Simulation summary

| Formula | Space group | experimental value | Method | Remark | Highest optical phonon frequency at Γ [1/cm] |
|---|---|---|---|---|---|
| barium bismuth niobium oxide Ba₂BiNbO₆ | R3̄ | - | r2SCANh | without LO-TO splitting | 769 |
| yttrium zirconium oxide Y₂ZrO₅ | Cmcm | - | r²SCAN | without LO-TO splitting | 704 |
| cadmium beryllium telluride Cd₄BeTe₅ | I4̄ | - | HSEsol | without LO-TO splitting | 431 |
| Zr3SiO8 | I-42m | - | r²SCAN | without LO-TO splitting | 847 |
| Ba3W2O9 | R-3c | - | r2SCANh | without LO-TO splitting | 884 |
| CaCN₂ | R3̄m | highest zone-centre phonon 2031 cm⁻¹ (powder, IR absorption) | r2SCANh | without LO-TO splitting | 2089 |
| RuMgLaSrO₆ | Pc | - | r²SCAN | without LO-TO splitting | 738 |
| Na₃PO₄ | Pmn2₁ | - | r²SCAN | without LO-TO splitting | 1048 |
| indium gallium titanium oxide In₃GaTi₂O₁₀ | P2₁ | - | r2SCAN+U | without LO-TO splitting | 882 |
| BiLaCaSrO₆ | Pc | - | r²SCAN | without LO-TO splitting | 610 |
| SrCeO3 | Pnma | - | PBEsol | without LO-TO splitting | 646 |
| calcium vanadium oxide Ca₃V₂O₈ | C2/m | - | HSE06 | without LO-TO splitting | 958 |